| Crystal | Space group | System | measured | Functional | Remark | Result |
|---|---|---|---|---|---|---|
| K2AsOF5 | No. 107 | - | - | HSE | doubtful | direction-averaged hole mass mh (harmonic mean) 4.495 m_e |
| niobium trialuminide | No. 221 | - | - | SevenNet-l3i5 (machine-learned potential) | - | average volume per atom 16.1 Å^3/atom |
| ordered In0.75Al0.25As | No. 25 | - | - | PET-OMAD-S (machine-learned potential) | - | largest normal-mode wavenumber at the simulation cell's Brillouin-zone center 334.0 1/cm |
| ScSbSe | No. 139 | - | - | PET-OMat-S (machine-learned potential) | - | shear modulus (VRH average) 32.48 GPa; Young's modulus (Voigt–Reuss–Hill average) 84.24 GPa; c11 122.4 GPa; c12 72.59 GPa; c13 25.17 GPa; c33 134.3 GPa |
| Ti2NbMo5 | No. 12 | - | - | HSE | - | heat of formation -0.06 eV/atom |
| GdFe2Si2 | I4/mmm | on the lattice of LaFe2Si2 | - | GGA-PBEsol | - | magnetic moment 1.39 μB per atom |
| 2H-WSe2 | P63/mmc | - | volume = 20.15 Å³/atom (diffraction) | GFN1-xTB (tight binding) | - | average volume per atom 18.9 Å^3/atom |
| MgCdZnTe3 | No. 44 | - | - | PET-MAD-S 1.6 (machine-learned potential) | - | average volume per atom 32.3 Å^3/atom |
| Ag2Zn2AlGaSe6 | No. 1 | - | - | r2SCAN+D4 | - | average volume per atom 23.8 Å^3/atom |
| Mo2Ru3Ir2Rh | No. 38 | - | - | HSE | - | D(E) averaged from about 0.2 eV below to about 0.2 eV above EF 0.323 states/eV per atom |
| K6Au4BrCl | No. 139 | - | - | GGA-PBEsol | without LO-TO splitting | highest-frequency Γ mode without LO–TO splitting 152 1/cm |
| Al4Pb | No. 87 | - | - | HSE | - | wavenumber of the lowest-lying optical phonon at the Brillouin zone centre (negative if imaginary) 90.22 1/cm |
| Ca2AgCd | P4/mmm | - | - | HSEsol | - | calculated bandgap 0.00 eV |
| dilithium oxide | No. 62 | -0.5% uniaxial strain along [010] | - | HSE | - | calculated Eg^dir 7.559 eV |
| Sc3CoNi2 | No. 123 | - | - | BLYP | - | average volume per atom 16.2 Å^3/atom |
| W4AlGe | No. 97 | on the lattice of Ta4AlGe | - | r2SCAN+SOC | - | D(E) averaged from about 0.2 eV below to about 0.2 eV above EF 0.712 states/eV per atom |
| Pd5In | R32 | - | - | r²SCAN | - | ρ × λ parallel to the c axis 17.81 10⁻¹⁶ Ω m² |
| NbZn2Ag | P4/mmm | - | - | r²SCAN | - | ρλ perpendicular to the c-axis 11.14 10⁻¹⁶ Ω m²; ρ × λ parallel to the c axis 17.98 10⁻¹⁶ Ω m² |
| wurtzite InN | P63mc | -4.5% biaxial strain in the (10-10) plane, other dimensions held | unstrained InN (P63mc): band gap = 0.7 eV (300 K, direct) | r²SCAN | - | calculated Eg^dir 0.300 eV |
| ordered Si0.5Sn0.5 | No. 8 | - | - | DFT-LDA | - | wavenumber of the lowest-lying optical phonon at the Brillouin zone centre (negative if imaginary) 52.78 1/cm |
| Ag4SnSb | No. 123 | - | - | rev-vdW-DF2 | - | D(E) averaged from about 0.2 eV below to about 0.2 eV above EF 0.350 states/eV per atom |
| dilithium peroxide | No. 136 | at 5 GPa | LiO (P63/mmc) at ambient pressure: optical gap = 3.0 eV (powder, 295 K, UV/Vis diffuse reflectance) | r²SCAN | - | calculated bandgap 3.81 eV |
| Sn3S2Se4 | P3m1 | - | - | r2SCAN+rVV10 | - | wavenumber of the lowest-lying optical phonon at the Brillouin zone centre (negative if imaginary) 19.68 1/cm |
| TaMo4 | No. 87 | - | - | EAM (force field) | - | average volume per atom 16.0 Å^3/atom |